We ran SevenNet-l3i5 (machine-learned potential) on Ta3Te (Pm-3n) and found that its volume is 18.4 Å³ per atom. When ordered Sn0.5Ge0.25Si0.25 (P3m1) is calculated with r2SCAN, the volume is 28.0 Å³ per atom. When Ga2Al3N3P2 (R3m) is calculated with r2SCAN, the volume is 14.2 Å³ per atom. When rocksalt yttrium nitride (under biaxial strain of +1.5% in the (001) plane) is calculated with HISS, the volume is 14.8 Å³ per atom. In experiments on unstrained YN (Fm-3m), the volume is 14.65 Å³/atom (diffraction). We ran PBEsol on copper(I) sulfide (Pn-3m) and found that its volume is 19.3 Å³ per atom. In the lab, Cu2S (P43212) shows a volume of 15.02 Å³/atom (diffraction). When scandium monotelluride (P6_3/mmc) is calculated with r2SCAN, the volume is 25.4 Å³ per atom. In the lab, it shows a volume of 24.71 Å³/atom (293 K, diffraction). When ScInS2 (R-3m) is calculated with optB88-vdW, the volume is 22.7 Å³ per atom. We ran vdW-DF3-opt2 on ordered Zr0.5Ti0.5SeTe (P2/m) and found that its volume is 25.8 Å³ per atom. When ordered Mg0.4Zn0.6Te (I-4m2) (uniaxial [110] strain of +0.75%) is calculated with r2SCAN+D4, the volume is 30.3 Å³ per atom. We ran r2SCAN+D3(BJ) on BaRuSb (P4/nmm) and found that its volume is 27.4 Å³ per atom. When PoTe3Cl4 (Cm) is calculated with r2SCAN+D3(BJ)-ATM, the volume is 30.2 Å³ per atom. We ran LDA on LaCo2B2 (I4/mmm) and found that its volume is 12.5 Å³ per atom. We ran PBEsol on KBiS2 (R3m) and found that its volume is 26.8 Å³ per atom. As measured, KBiS2 (R-3m) has a volume of 27.18 Å³/atom (293 K, diffraction). When platinum(II) oxide (P4_2/mmc) is calculated with PBEsol (remark: doubtful: two programs disagree under PBEsol), the volume is 12.7 Å³ per atom. Measurements on it find a volume of 12.34 Å³/atom (diffraction). We ran r2SCAN on Gd2B (R-3m) and found that its volume is 25.4 Å³ per atom. We ran HSE06+D3 on GaBr2I (C2/m) (4 GPa) and found that its volume is 30.3 Å³ per atom. We ran PBEsol on PbCaF4 (I4_1/amd) and found that its volume is 15.2 Å³ per atom. When A15 Zr3Sn (Pm-3n) is calculated with LAK, the volume is 23.5 Å³ per atom. Measurements on it find a volume of 22.31 Å³/atom (diffraction). We ran PET-OMAD-S (machine-learned potential) on Rb3PSe4 (I-43m) and found that its volume is 33.7 Å³ per atom. We ran HISS+SOC on VPd3Cu2 (P4/mmm) and found that its volume is 13.8 Å³ per atom. We ran PET-OMat-S (machine-learned potential) on Rb4Li2BiSb (Amm2) and found that its volume is 41.5 Å³ per atom. We ran r2SCAN on Mo2P3 (P-6m2) and found that its volume is 15.6 Å³ per atom. We ran MACE-MPA-0 (machine-learned potential) on Ru2PtNi (Cmmm) (under biaxial strain of +2.4% in the (100) plane) and found that its volume is 14.1 Å³ per atom. When ordered AlSb0.75As0.25 (R-3m) (6 GPa) is calculated with r2SCAN, the volume is 20.6 Å³ per atom.